Calculated properties

In the lab, unstrained AlAs (F-43m) shows a band gap of 2.16 eV (approximate). GLLB-SC predicts that zinc-blende AlAs [F-43m] (-2% biaxial strain in the (001) plane) has a theoretical band gap of 2.27 eV.

PBEsol+D3(BJ) gives orthorhombic Ca₂SnO₄ [#55] (biaxially strained by +1.5% in the (010) plane) a strain energy of 4.212 meV atom⁻¹ and a direction-averaged in-plane stress σ_ip (positive for tension) of 3.452 GPa.

DFT (r2SCAN) predicts that ZrWSn2S8 [C2/m] has a ΔE_f of -0.77 eV/atom.

PBEsol+DMFT gives cubic CsCrO₂ [#227] a maximum long-time d-shell magnetic moment in the paramagnetic phase of 2.688 Bohr magnetons and a highest instantaneous on-site magnetic moment of the d electrons of 2.957 Bohr magnetons.

DFT-PBEsol gives tetragonal VMn₂Si [#123] (biaxially strained by +3% in the (001) plane) a V/N of 11.4 Å³/atom.

hybrid DFT (HSE06) predicts that CdSc2SnO6 [R3] (+1% uniaxial strain along [0001]) has a theoretical band gap of 4.25 eV.

DFT (r2SCAN) predicts that tetragonal CaCdO₂ [#123] has a modulus of rigidity (Hill average) of 69.58 GPa, a Young's modulus (Voigt–Reuss–Hill average) of 177.3 GPa, a stiffness matrix element C11 of 221.7 GPa, a stiffness matrix element C12 of 90.24 GPa and a stiffness matrix element C13 of 79.00 GPa.

DFT-PBEsol predicts that monoclinic K₃NaAg₂SbBi [#6] (Pm chemical order, 52% hetero-pairs) has a V/N of 32.1 Å³/atom.

In the lab, unstrained Si (phase not stated) shows an electron mass of 0.19 m_e (smallest effective mass). GFN1-xTB (tight binding) predicts that open-framework Si (Si24) (+0.8% axial strain in the [001] direction) (remark: doubtful: the result may have an error that comes from the set-up or the analysis) has an electron effective mass of 0.41 m₀.

PBE0 predicts that trigonal Cs₃Na₃Bi₂ [#156] has a theoretical smallest valence-to-conduction band gap at the same k-point of 0.784 eV.

r2SCAN+D3(BJ) predicts that monoclinic ZrSeTe [#12] (uniaxial strain ∥ [010]: +1.6%, transverse dimensions constant) has a mean nearest-neighbour distance of 2.760 Å, a smallest first-neighbour distance of zirconium of 2.686 Å and a longest Zr bond length in the first coordination shell of 2.928 Å.

DFT-PBEsol predicts that tetragonal MgLi₂SiTe₄ [#121] has a modulus of rigidity (Hill average) of 9.73 GPa, a Young's modulus (Voigt–Reuss–Hill average) of 26.26 GPa, a stiffness matrix element C11 of 41.37 GPa, a stiffness matrix element C12 of 28.82 GPa and a stiffness matrix element C13 of 22.83 GPa.

WC gives tetragonal CrAlF₆ [#123] (parallel magnetic moments) a largest local spin magnetic moment μ_spin of 2.707 Bohr magnetons.

PET-OMat-S (machine-learned potential) predicts that triclinic ReWCr₁₀ [#2] (biaxially strained by +1% in the (001) plane) has a V/N of 12.5 Å³/atom.

DFT-PBEsol gives triclinic Cu₄AlGa₃Te₈ [#1] a V/N of 26.2 Å³/atom.

DFT-PBEsol predicts that hexagonal Nb₂Cu₃Ni [#194] has a theoretical band gap of 0.00 eV.

DFT (r2SCAN) gives rhombohedral GeSi₈C [#160] (using the SnSi₈C cell parameters) a density of states N(E) averaged over approximately E_F ± 0.2 eV of 0.035 states/eV per atom, a modulus of rigidity (Hill average) of 61.56 GPa, a Young's modulus (Voigt–Reuss–Hill average) of 147.0 GPa, a stiffness matrix element C11 of 156.3 GPa, a stiffness matrix element C12 of 48.03 GPa and a stiffness matrix element C13 of 27.67 GPa.

Experiment gives BaTiO3 (Pm-3m) at ambient pressure a volume of 12.87 Å³/atom (diffraction). DFT (r2SCAN) gives cubic perovskite BaTiO₃ (at a pressure of 4 GPa) a V/N of 12.5 Å³/atom.

DFT-PBEsol gives tetragonal Ti₅MoCo₄ [#123] a ΔE_f of -0.35 eV/atom.

DFT-PBEsol gives tetragonal HfTiO₄ [#113] (biaxially strained by +1.6% in the (001) plane) a V/N of 11.6 Å³/atom.

hybrid DFT (HSE06) gives trigonal CaZrSO₆ [#149] (remark: doubtful) a direction-averaged hole mass m_h (harmonic mean) of 3.585 m₀.

hybrid DFT (HSE06) predicts that monoclinic CaMg₅ZnCu [#12] has a theoretical band gap of 0.00 eV.

PBEsol+DMFT gives tetragonal TiPt₂Al₅ [#139] (-2.4% axial strain in the [100] direction) a theoretical band gap of 0.00 eV.

r2SCAN-L predicts that Sb2InSn [P4/mmm] (-3% biaxial strain in the (001) plane) has a direction-averaged in-plane stress σ_ip (positive for tension) of -5.190 GPa.

PET-OMat-S (machine-learned potential) gives orthorhombic In₃BN₄ [#44] a V/N of 13.8 Å³/atom.

DFT (LDA) predicts that tetragonal Pb₂ZrO₄ [#139] has a theoretical smallest valence-to-conduction band gap at the same k-point of 1.774 eV.

vdW-DF-C09 predicts that rhombohedral YAlCO [#166] has an electron effective mass of 0.37 m₀.

DFT-PBEsol gives monoclinic Ta₂Re₄W [#12] a Debye temperature (elastic) of 369.0 K.

hybrid DFT (HSE06) predicts that rhombohedral HgAl₄As₄Se [#160] has a theoretical smallest valence-to-conduction band gap at the same k-point of 1.921 eV.

hybrid DFT (HSE06) predicts that orthorhombic Pb₄GaTaO₈ [#65] (at a pressure of 2 GPa) has a theoretical band gap of 2.67 eV.

hybrid DFT (HSE06) gives PbZn3Te4 [I-42m] a ΔE_f of -0.46 eV/atom.

DFT (r2SCAN) gives YInS3 [Cmc21] a direction-averaged hole mass m_h (harmonic mean) of 0.643 m₀.